First-principles data

SG4 gives perovskite magnesium metagermanate in #62 a conduction-band effective mass of 0.38 m_e. r²SCAN predicts that Hf3VN in #221 (lattice parameters set to Hf3TaN values) (remark: doubtful) has a magnetic moment per atom of 0.00 μB/atom. r²SCAN predicts that YTiGe in #129 has an elastic stiffness constant C33 of 156.1 GPa, an elastic stiffness constant C44 of 58.35 GPa, a Hill-averaged Poisson ratio of 0.250, a longitudinal wave speed c_L in a polycrystal of 5.497 km/s, a transverse elastic wave velocity in the polycrystal of 3.174 km/s and a Debye temperature derived from elastic moduli of 380.2 K. evGW0@r²SCAN predicts that C10H5Cl2NO2 in P-1 (at 2 GPa) has a theoretical bandgap of 5.04 eV. In experiments on UCuAs2 (P4/nmm), the saturation moment per atom is 0.3175 μB (single crystal, magnetisation). LDA predicts that UCuAs2 in #129 has a magnetic moment per atom of 0.51 μB/atom. PET-OMat-S (machine-learned potential) gives Ni9InSn2 in #187 an elastic stiffness constant C44 of 70.71 GPa and a Hill-averaged Poisson ratio of 0.417. r²SCAN predicts that Cd8SeS3Te4 in #5 (lattice parameters set to Hg8SeS3Te4 values) has a theoretical smallest direct gap of 1.065 eV. GGA-PBEsol predicts that Ca4PSe2Cl in I4/mmm has a ΔH_f of -1.88 eV/atom.